{"formula": "Ga4Sb3As", "sg": "P-43m", "xc": "revPBE+D3(BJ)", "remark": "doubtful: it includes the strain energy of another functional's geometry", "E_form [eV atom⁻¹]": -0.1}
{"formula": "Ti2S2SeTe", "case": "sheet", "xc": "r²SCAN", "remark": "doubtful", "near-Fermi-level density of states (DOS, window half-width ≈ 0.2 eV) [states/eV per atom]": 0.263}
{"formula": "KLiTaNbO6", "sg": "R3", "xc": "HSE06@PBE", "computed min. direct gap [eV]": 4.585}
{"formula": "SnSiC2", "sg": "P6_3mc", "xc": "r²SCAN", "computed band gap [eV]": 1.9}
{"formula": "Sr2HfTiO6", "sg": "Pmm2", "case": "+2.25% uniaxial strain along [100], other dimensions held", "xc": "revPBE", "remark": "doubtful", "directional harmonic mean hole mass ⟨1/mh*⟩⁻¹ [m₀]": 1.404}
{"formula": "Ti4Al2CP", "sg": "P-3m1", "xc": "MACE-MPA-0 (machine-learned potential)", "lowest optical-branch frequency at the BZ center (negative for an imaginary mode) [cm⁻¹]": 96.23}
{"formula": "wurtzite cadmium telluride", "case": "+1.5% uniaxial strain along [1-100], other dimensions held", "xc": "PET-OMat-S+D3(BJ) (machine-learned potential)", "remark": "without LO-TO splitting", "highest-frequency Γ mode without LO–TO splitting [cm⁻¹]": 145, "experiment": "unstrained CdTe (F-43m): highest zone-centre phonon 141 cm⁻¹ (Raman scattering)"}
{"formula": "Ta2W3N5", "sg": "Cm", "xc": "MACE-MPA-0 (machine-learned potential)", "remark": "without LO-TO splitting", "highest-frequency Γ mode without LO–TO splitting [cm⁻¹]": 495}
{"formula": "HfWTi2O8", "sg": "Imm2", "case": "-1.6% uniaxial strain along [010]", "xc": "r²SCAN", "magnetic moment per atom [Bohr magnetons per atom]": 0.2}
{"formula": "W4S7Se", "sg": "P3m1", "case": "+0.5% biaxial strain in the (0001) plane", "xc": "PET-MAD-S 1.6+D3(BJ) (machine-learned potential)", "strain energy Es [meV/atom]": 0.880, "⟨σ∥⟩ (tension positive) [GPa]": 1.550}
{"formula": "zinc-blende AlP", "sg": "F-43m", "case": "+1.5% uniaxial strain along [001]", "xc": "BLYP+D3(BJ)", "strain energy Es [meV/atom]": 1.293, "σ_uniaxial (tensile > 0) [GPa]": 1.359}
{"formula": "IrO2 (iridium oxide)", "sg": "P4_2/mnm", "xc": "MACE-MPA-0 (machine-learned potential)", "E_form [eV atom⁻¹]": -0.9, "experiment": "formation enthalpy -242 kJ/mol (tetragonal)"}
{"formula": "InAs (indium arsenide)", "case": "+1.5% uniaxial strain along [111], other dimensions held", "xc": "PBE", "remark": "without LO-TO splitting", "highest-frequency Γ mode without LO–TO splitting [cm⁻¹]": 198, "experiment": "unstrained InAs (F-43m): highest zone-centre phonon 215 cm⁻¹ (polycrystal, far-infrared reflectivity)"}
{"formula": "tetragonal tungsten(VI) oxide", "sg": "P4/nmm", "xc": "PET-OMAD-S (machine-learned potential)", "compression modulus [GPa]": 173, "experiment": "WO3 (P21/c): bulk modulus 27 GPa"}
{"formula": "Sc2Ge2Te5", "sg": "P-3m1", "case": "P-3m1 order with 0% unlike pairs", "xc": "LDA", "near-Fermi-level density of states (DOS, window half-width ≈ 0.4 eV) [states/eV per atom]": 0.522}
{"formula": "CdBeSSe", "sg": "P3m1", "xc": "PBE", "volumetric mass density [g/cm^3]": 4.490, "mean NN distance [Å]": 2.281, "lattice parameter along the a axis [Å]": 3.879, "c-axis lattice parameter [Å]": 13.19, "average of the 4 shortest interatomic distances from the Be site [Å]": 2.284}
{"formula": "IrPtNi2Si4", "sg": "Pm", "case": "-1.2% biaxial strain in the (100) plane", "xc": "PBEsol", "lattice parameter along the a axis [Å]": 5.295, "b [Å]": 3.407, "c-axis lattice parameter [Å]": 5.811, "volumetric mass density [g/cm^3]": 9.773, "mean NN distance [Å]": 2.324, "shortest bond length from Ni to its first coordination sphere [Å]": 2.269}
{"formula": "In2GaN3", "sg": "Cm", "case": "-1.2% uniaxial strain along [001]", "xc": "GFN1-xTB (tight binding)", "V/N [Å3/atom]": 16}
{"formula": "TiMoTe4", "sg": "P-6m2", "xc": "rVV10", "V/N [Å3/atom]": 27}
{"formula": "Hf2ZrTiO8", "sg": "Cmmm", "case": "-1.2% biaxial strain in the (010) plane", "xc": "PET-OMat-S (machine-learned potential)", "strain energy Es [meV/atom]": 5.961, "⟨σ∥⟩ (tension positive) [GPa]": -6.663}
{"formula": "Mo4S3Se5", "sg": "P3m1", "case": "+1.6% biaxial strain in the (0001) plane, other dimensions held", "xc": "PBE0@PBE", "computed min. direct gap [eV]": 2.188}
{"formula": "In2GaAs3", "sg": "Imm2", "xc": "PET-OMAD-S (machine-learned potential)", "lowest optical-branch frequency at the BZ center (negative for an imaginary mode) [cm⁻¹]": 49.47}
{"formula": "La2AgZnSb4", "sg": "P-4m2", "xc": "PBE", "near-Fermi-level density of states (DOS, window half-width ≈ 0.2 eV) [states/eV per atom]": 0.206}
{"formula": "gamma-silicon nitride", "sg": "Fd-3m", "xc": "B3LYP", "computed min. direct gap [eV]": 5.351, "experiment": "band gap 5.05 eV"}
{"formula": "NaCrO2 (sodium chromite)", "sg": "C2/m", "case": "-1.5% uniaxial strain along [001]", "xc": "PBEsol", "CBM effective mass [m₀]": 1.62}
{"formula": "WMoCo5Ir", "sg": "Amm2", "xc": "PET-OMat-S (machine-learned potential)", "V/N [Å3/atom]": 12}
{"formula": "TaNb2P3", "sg": "Amm2", "xc": "r²SCAN", "E_form [eV atom⁻¹]": -1.1}
{"formula": "FeCoPtNi5", "sg": "P4/mmm", "case": "-1.2% uniaxial strain along [110]", "xc": "PBE", "mean ε_trans [%]": 0.341}
{"formula": "TiTa2NbC4", "sg": "P2/m", "case": "+0.75% biaxial strain in the (001) plane", "xc": "PET-MAD-S 1.6 (machine-learned potential)", "strain energy Es [meV/atom]": 1.665, "⟨σ∥⟩ (tension positive) [GPa]": 3.256}
{"formula": "SrCaTi2O6", "sg": "Cmcm", "case": "+1% biaxial strain in the (001) plane", "xc": "rigid-ion Morse (force field)", "V/N [Å3/atom]": 12}
{"formula": "Fe2CoNi", "sg": "P4/mmm", "case": "-2% biaxial strain in the (001) plane", "xc": "PBEsol", "lattice parameter along the a axis [Å]": 2.812, "c-axis lattice parameter [Å]": 5.529, "volumetric mass density [g/cm^3]": 8.707, "mean NN distance [Å]": 2.418, "shortest bond length from Co to its first coordination sphere [Å]": 2.414, "distance from Co to its farthest first-shell neighbor [Å]": 2.812}
{"formula": "Sn3SSeTe", "sg": "P3m1", "xc": "LDA", "G_Hill [GPa]": 33.83, "Hill-averaged Young's modulus [GPa]": 85.49, "C11 [GPa]": 105.2, "C12 [GPa]": 32.12, "C13 [GPa]": 46.58, "C33 [GPa]": 81.79}